r2SCAN+rVV10 run on cubic Hf3Ni3As4 (I-43d, #220) finished: magnetic moment = 0.00 μB/atom
r2SCAN+rVV10 run on Ag2CuO(SeO3) (P-1) finished: largest atomic moment = 0.53 μB, magnetisation = 0.00 T, size of the spin polarisation at Fermi level = 0.00 %, lead of parallel spins over the best other order = -14 meV per magnetic atom
r²SCAN run on Mo3Mn6InSi2 (Immm) finished: magnetic moment = 0.00 μB/atom
r2SCAN+U run on rhombohedral Zn11Fe2O14 (R3m, #160) finished: gain of a spin spiral over the lowest collinear order = 8.7 meV per magnetic atom, twist of the spin spiral = 372 ° per nm
r²SCAN run on cubic Fe2IrBe (F-43m, #216) finished: largest atomic moment = 2.86 μB, magnetisation = 1.48 T, size of the spin polarisation at Fermi level = 51 %, lead of parallel spins over the best other order = 52.3 meV per magnetic atom
r²SCAN run on MnAu6Zn (C2/m) finished: volume = 16.8 Å³/atom
r²SCAN run on (10-11) rhombohedral Ti6Mo2Ge surface (R-3, #148) finished: work function = 3.77 eV
SCAN run on VO2F (P1) finished: volume = 11.6 Å³/atom
r2SCAN+rVV10 run on orthorhombic NdMnAsTe (Pmmn, #59) finished: formation energy = -1.20 eV/atom
r²SCAN run on cubic NaBaGeTaO6 (F-43m, #216) finished: volume = 11.9 Å³/atom
r²SCAN run on tetragonal PaZrOs (I4mm, #107) finished: bulk modulus = 133 GPa
r2SCAN+rVV10 run on InSe (C2/m), (100) surface finished: surface energy = 0.38 J/m2
r2SCAN+U linear response, Monte Carlo run on tetragonal Fe2O(PO4) (I41md, #109), transition: Néel finished: Néel temperature by linear response = 358 K [experimental value: Fe2O(PO4) (Pnma): Néel temperature 250 K]
r²SCAN run on trigonal CaZn3S4 (P3m1, #156) finished: volume = 20.8 Å³/atom
r2SCAN with spin-orbit coupling run on orthorhombic Cs2HgPb (Cmcm, #63) finished: inversion energy by r2SCAN (negative if inverted) = 0.67 eV
r2SCAN+rVV10 run on Ti2MnNiSi2 (P21/m), (11-2) surface finished: surface energy = 2.48 J/m2